crystal	symmetry	system	functional	remark	electron affinity [eV]	lab value
RbHgBr3	C2/m	(001) surface, 10.2 Å film	WC	-	3.84	-
Ga4InAs2Sb3(11-20) slab	R3m	4.3 Å thin film	DFT-LDA	-	3.97	-
CsHO(100) slab	Pnma	6.6 Å thin film	r2SCAN+rVV10	-	0.51	-
In4Se3S	-	gallium substitutional on indium (Ga_In) (site 1 of 4) in a sheet, dopant: Ga, 6.25%	r2SCAN+D4	-	4.24	-
Ca3SeC3(11-20) slab	P-6m2	6.1 Å thin film	sX-LDA	-	3.09	-
GaAgOS(001) slab	P21/c	11.6 Å thin film	DFT (r2SCAN)	-	4.38	-
PbLiCsSe2(010) slab	C2/m	9.0 Å thin film	DFT (r2SCAN)	-	1.44	-
Rb2PBr5(100) slab	I4mm	7.7 Å thin film	mBEEF	-	3.13	-
In5AsSb4(100) slab	I-4	20.3 Å thin film	HISS+SOC	-	3.56	-
BiSb3Se4Te2	Cm	sheet, 2 monolayers	HSE06@PBE	doubtful	4.55	-
Rb3CoH6	Fm-3m	(110) surface, 8.9 Å film	DFT (PBEsol)	-	1.78	-
γ-InSe	R3m	sheet, 1 layer	r2SCAN+D3(BJ)	-	4.20	InSe (layered, R3m): electron affinity 4.45 eV (few layers)
Al5As3Sb2(010) slab	Cm	4.2 Å thin film	MS2	-	3.64	-
FrCrSe2	R-3m	(11-20) surface, 7.7 Å film	HISS	-	2.61	-
KCO2H(100) slab	Cmcm	11.7 Å thin film	DFT (PBEsol)	-	2.60	-
HfFe2PbO6(010) slab	Pmn21	11.1 Å thin film	hybrid DFT (HSE06)	not the ground state	3.95	-